DFT results

Calculations on BiSbTe3 in R3m with PBE+D3 (remark: doubtful: it includes the strain energy of another functional's geometry) yield a formation energy per atom of -0.2 eV/atom. Calculations on SnGeC2 in Cm with DFT (PBEsol) yield a formation energy per atom of 0.6 eV/atom. Calculations on SnSi4C3Ge2 in I-4m2 with DFT-LDA (remark: doubtful: it includes the strain energy of another functional's geometry) yield a formation energy per atom of 0.4 eV/atom. Calculations on Ti2NbAl8 in Cm with DFT (PBE) yield a formation energy per atom of -0.4 eV/atom. With r2SCAN meta-GGA, we obtain for rock-salt MgS in Fm-3m (remark: doubtful: it includes the strain energy of another functional's geometry) a formation energy per atom of -1.7 eV/atom. Measurements on it find a formation enthalpy of -346 kJ/mol (298.15 K). With DFT (PBEsol), we obtain for fluorite-type PtAl2 in Fm-3m a formation energy per atom of -0.9 eV/atom. Experiment gives it a formation enthalpy of -252 kJ/mol (quoted from the de Boer and Pretorius compilations). Calculations on BiSbS3 in R3m with PBE+D3(BJ) yield a formation energy per atom of -0.4 eV/atom. With SCAN, we obtain for Hf5N5O2 in C2/m (remark: doubtful: it includes the strain energy of another functional's geometry) a formation energy per atom of -2.4 eV/atom. With r²SCAN+D3(BJ)-ATM, we obtain for Cs7K5In2As6 in Pm (remark: doubtful: it includes the strain energy of another functional's geometry) a formation energy per atom of -0.5 eV/atom. Calculations on Mo4S3Se2Te3 in Pm with DFT-LDA (remark: doubtful: it includes the strain energy of another functional's geometry) yield a formation energy per atom of -0.7 eV/atom. With DFT (PBEsol), we obtain for HfSnSi2O8 in Imm2 a formation energy per atom of -2.6 eV/atom. Calculations on TaV2C3 in P-62c with DFT (PBEsol) yield a formation energy per atom of -0.1 eV/atom. Calculations on Mn2SSe in P3m1 with PET-OMat-S (machine-learned potential) (remark: not the ground state) yield a formation energy per atom of -0.4 eV/atom. With PET-MAD-S 1.6 (machine-learned potential), we obtain for LaAu3 in P63/mmc a formation energy per atom of -0.7 eV/atom. Calculations on MoWMn2Co4P4 in Pm with r2SCAN meta-GGA (remark: doubtful: it includes the strain energy of another functional's geometry) yield a formation energy per atom of -0.6 eV/atom. Calculations on YScAl3N5 in Cm with revTPSS (remark: doubtful: it includes the strain energy of another functional's geometry) yield a formation energy per atom of -1.3 eV/atom. With PBE+D3(BJ), we obtain for a nanosheet of ZrNBr in Pmmn (thickness 1 layer) a formation energy per atom of -1.7 eV/atom. Calculations on MoSTe in Cm with PBE+D2 (remark: doubtful: it includes the strain energy of another functional's geometry) yield a formation energy per atom of -0.5 eV/atom. With DFT (PBEsol), we obtain for Ge3Sn in P3m1 a formation energy per atom of 0.1 eV/atom. With rVV10, we obtain for GeSb2S2Te2 in R3m a formation energy per atom of -0.2 eV/atom. With DFT (PBE), we obtain for PdTe2 in P-3m1 a formation energy per atom of -0.3 eV/atom. Measurements on PdTe2 (P-3m1) find a formation enthalpy of -75.75 kJ/mol, or -0.2617 eV/atom (298.15 K, solution calorimetry). With r2SCAN meta-GGA, we obtain for tetragonal YC2 in I4/mmm a formation energy per atom of -0.5 eV/atom. Experiment gives it a formation enthalpy of -91 kJ/mol (Knudsen effusion mass spectrometry at 2270-2550 K). With PET-MAD-S 1.6 (machine-learned potential), we obtain for Ca3NP in Pnma a formation energy per atom of -1.2 eV/atom. Calculations on a sheet of Mo2SSe3 in Pmn21 (1 layer) with rev-vdW-DF2 yield a formation energy per atom of -0.7 eV/atom.